{"formula": "PbSi5C6", "sg": "P3m1, No. 156", "xc": "GFN1-xTB (tight binding)", "hole effective mass (harmonic mean over directions) [mₑ]": 1.546}
{"formula": "WVS4", "sg": "P-6m2", "case": "+3% biaxial strain in the (10-10) plane", "xc": "r2SCAN+rVV10", "average DOS within approximately ±0.2 eV of the Fermi level [states/eV per atom]": 0.123, "degree of spin polarisation around EF [%]": -54.77, "highest spin magnetic moment among all atomic sites [μB]": 0.877}
{"formula": "Sr2TiMnO6", "sg": "P4/mmm", "xc": "RPBE", "remark": "not the ground state; doubtful", "average DOS within approximately ±0.2 eV of the Fermi level [states/eV per atom]": 0.144, "degree of spin polarisation around EF [%]": 39.79}
{"formula": "Cu2SiP2", "sg": "Pmmm, No. 47", "case": "P = 20 GPa", "xc": "PBE", "volume [Å^3/atom]": 12.9}
{"formula": "CuPt-ordered GaP0.5As0.5", "sg": "R3m, No. 160", "observed": "GaP0.5As0.5 (alloy, F-43m): band gap 2.0 eV (300 K)", "xc": "PBE0@PBE", "calculated bandgap [eV]": 2.13}
{"formula": "Al3Ga3As5Sb", "sg": "P3m1, No. 156", "xc": "HSE06", "calculated bandgap [eV]": 0.56}
{"formula": "MgB2TiO6", "sg": "R-3, No. 148", "case": "(11-20) in-plane biaxial strain of -0.8%", "xc": "PBE", "E_strained − E_unstrained [meV atom⁻¹]": 1.296, "⟨σ∥⟩ (tension positive) [GPa]": -2.399}
{"formula": "ordered W0.5Mo0.5Ge0.25Si1.75", "sg": "P4mm, No. 99", "xc": "PET-OMat-S (machine-learned potential)", "lowest optical phonon frequency at Γ (imaginary shown as negative) [cm^-1]": 80.64}
{"formula": "GaAlO3", "sg": "R3c", "xc": "PBEsol", "a-axis lattice constant [Å]": 4.888, "lattice parameter c [Å]": 13.20, "ρ [g/cc]": 5.280, "mean nearest-neighbour distance [Å]": 1.885, "d_min(O–first shell) [Å]": 1.877, "first-shell O bond distance (max.) [Å]": 2.090}
{"formula": "ordered Cd0.6Hg0.2Zn0.2Se", "sg": "Cm, No. 8", "case": "Cm chemical order, 67% hetero-pairs", "xc": "PBEsol", "total energy with respect to the Cm configuration with 33% unlike-atom pairs [meV atom⁻¹]": 0.811}
{"formula": "NbBSi2", "sg": "R3m", "xc": "PET-OMat-S (machine-learned potential)", "remark": "doubtful: it relaxed to a cell whose proportions differ from the given one's by over 8%", "bulk elastic modulus [GPa]": 140}
{"formula": "Mo3TaS8", "sg": "P-6m2, No. 187", "case": "ε_[0001] = +4.5%, uniaxial", "xc": "r2SCAN+D3(BJ)", "volume [Å^3/atom]": 19.1}
{"formula": "anti-CdI2-type tungsten semicarbide", "xc": "r2SCAN", "average DOS within approximately ±0.2 eV of the Fermi level [states/eV per atom]": 0.450, "average vF [10⁵ m/s]": 7.127, "relative energy E_rel (reference: P-31m structure) [meV atom⁻¹]": 55.50}
{"formula": "InAu3Sb", "sg": "P2/m, No. 10", "xc": "PBE", "E_form [eV per atom]": -0.01}
{"formula": "TiTa2NbC4", "sg": "P2/m", "case": "+1.5% biaxial strain in the (001) plane", "xc": "PET-MAD-S 1.6 (machine-learned potential)", "E_strained − E_unstrained [meV atom⁻¹]": 6.624, "⟨σ∥⟩ (tension positive) [GPa]": 6.449}
{"formula": "Au2PdPt", "sg": "P2/m, No. 10", "xc": "EAM (force field)", "volume [Å^3/atom]": 15.8}